formula  symmetry  system  theory  remark  result  experimental value
MgPtAgGa  F-43m, no. 216  -  revPBE  -  DOS near EF (about ±0.2 eV) 0.310 states/eV per atom; ⟨vF⟩ 10.49 10⁵ m/s  -
fluorite-type CoSi2  Fm-3m  -1.2% uniaxial strain along [111]  CHGNet 0.3.0 (machine-learned potential)  -  lowest Γ-point phonon frequency excluding acoustic modes (imaginary reported as negative) -107.3 1/cm  -
Fe₂PdMn  P3m1, no. 156  +2% biaxial strain parallel to (0001)  SevenNet-l3i5 (machine-learned potential)  not the ground state; doubtful: it relaxed to a cell whose proportions differ from the given one's by over 8%  atomic volume 13.5 Å3/atom  -
Al₂PSb  P3m1, no. 156  -1.5% [11-20] uniaxial strain, lateral dimensions fixed  HSE06@PBE  -  calculated min. direct gap 0.907 eV  -
Ta₂O₅  Cmmm, no. 65  +2% [010] uniaxial strain, lateral dimensions fixed  HSE06@PBE  -  calculated band gap 3.97 eV  unstrained Ta2O5 (Amm2): band gap = 4.0 eV (powder, diffuse reflectance)
InGa₃Sb₄  Amm2, no. 38  -  DFT (PBE)  -  heat of formation -0.14 eV/atom  -
Hf₂VTiSi₄  Pm, no. 6  same cell size and shape as Hf₂ZrTiSi₄  rev-vdW-DF2  -  DOS near EF (about ±0.2 eV) 0.524 states/eV per atom  -
PtNi₃Si₄  R3, no. 146  -  DFT (PBEsol)  -  DOS near EF (about ±0.2 eV) 0.381 states/eV per atom  -